First-principles data

| crystal | symmetry | case | theory | result | measured |
|---|---|---|---|---|---|
| rhombohedral PdNiF<sub>6</sub> | No. 148 | - | DFT-r2SCAN | cell parameter a 4.887 angstrom; lattice parameter c 13.50 angstrom; crystal density 4.979 g cm⁻³; average nearest-neighbor distance ⟨d<sub>NN</sub>⟩ 1.937 angstrom | a = 4.93, c = 13.7 Å (LiSbF6 type) |
| Be2AsN3 | Cmc21 | at 10 GPa | DFT-r2SCAN | cell parameter a 8.559 angstrom; lattice parameter b 4.932 angstrom; lattice parameter c 4.666 angstrom; crystal density 4.551 g cm⁻³; average nearest-neighbor distance ⟨d<sub>NN</sub>⟩ 1.723 angstrom; mean distance between the arsenic site and the 4 closest atoms 1.783 angstrom | - |
| rhombohedral ScInN<sub>2</sub> | No. 166 | - | DFT-r2SCAN | cell parameter a 3.265 angstrom; lattice parameter c 15.69 angstrom; crystal density 6.457 g cm⁻³; average nearest-neighbor distance ⟨d<sub>NN</sub>⟩ 2.278 angstrom; min. In–1NN distance 2.328 angstrom; distance from In to its farthest first-shell neighbor 2.328 angstrom | - |
| Ti2VMoC4 | R3m | - | DFT-r2SCAN | cell parameter a 3.027 angstrom; lattice parameter c 29.79 angstrom; crystal density 6.123 g cm⁻³; average nearest-neighbor distance ⟨d<sub>NN</sub>⟩ 2.134 angstrom | - |
| tetragonal Al<sub>2</sub>BAs<sub>3</sub> | No. 119 | +0.75% (001) biaxial strain | DFT-r2SCAN | cell parameter a 3.804 angstrom; lattice parameter c 16.50 angstrom; crystal density 4.028 g cm⁻³; average nearest-neighbor distance ⟨d<sub>NN</sub>⟩ 2.314 angstrom; min. As–1NN distance 2.216 angstrom; distance from As to its farthest first-shell neighbor 2.425 angstrom | - |
| rhombohedral ZnAlAsSe | No. 160 | - | DFT-r2SCAN | cell parameter a 4.009 angstrom; lattice parameter c 19.62 angstrom; crystal density 4.492 g cm⁻³; average nearest-neighbor distance ⟨d<sub>NN</sub>⟩ 2.431 angstrom; min. Zn–1NN distance 2.423 angstrom; distance from Zn to its farthest first-shell neighbor 2.486 angstrom | - |
| rhombohedral Lu<sub>2</sub>C<sub>3</sub>N<sub>6</sub> | No. 167 | - | DFT-r2SCAN | cell parameter a 6.269 angstrom; lattice parameter c 29.46 angstrom; crystal density 4.671 g cm⁻³; average nearest-neighbor distance ⟨d<sub>NN</sub>⟩ 1.413 angstrom; mean Lu–neighbor distance (6 nearest neighbors) 2.302 angstrom | a = 6.267, c = 29.367 Å (293 K, diffraction) |
| NbCrCo | Imma | - | DFT-r2SCAN | cell parameter a 4.666 angstrom; lattice parameter b 4.917 angstrom; lattice parameter c 6.815 angstrom; crystal density 8.660 g cm⁻³; average nearest-neighbor distance ⟨d<sub>NN</sub>⟩ 2.500 angstrom; min. Cr–1NN distance 2.333 angstrom | - |
| tetragonal Li<sub>2</sub>SrSiO<sub>4</sub> | No. 121 | - | DFT-HSE06 | cell parameter a 5.155 angstrom; lattice parameter c 6.697 angstrom; crystal density 3.612 g cm⁻³; average nearest-neighbor distance ⟨d<sub>NN</sub>⟩ 1.842 angstrom; mean Li–neighbor distance (4 nearest neighbors) 2.020 angstrom | - |
| orthorhombic Ba<sub>4</sub>BiAsO<sub>8</sub> | No. 65 | +1.5% [100] uniaxial strain | DFT-HSE06 | cell parameter a 5.930 angstrom; lattice parameter b 13.42 angstrom; lattice parameter c 5.886 angstrom; crystal density 6.815 g cm⁻³; average nearest-neighbor distance ⟨d<sub>NN</sub>⟩ 2.190 angstrom; min. Bi–1NN distance 2.294 angstrom | - |
| orthorhombic Cs<sub>3</sub>AgF<sub>4</sub> | No. 71 | - | DFT-r2SCAN | cell parameter a 4.047 angstrom; lattice parameter b 6.904 angstrom; lattice parameter c 13.88 angstrom; crystal density 4.986 g cm⁻³; average nearest-neighbor distance ⟨d<sub>NN</sub>⟩ 2.581 angstrom; mean Cs–neighbor distance (6 nearest neighbors) 3.016 angstrom | - |
| cubic CdZnIn<sub>4</sub>O<sub>8</sub> | No. 216 | - | DFT-r2SCAN | cell parameter a 9.070 angstrom; crystal density 6.811 g cm⁻³; average nearest-neighbor distance ⟨d<sub>NN</sub>⟩ 2.126 angstrom | - |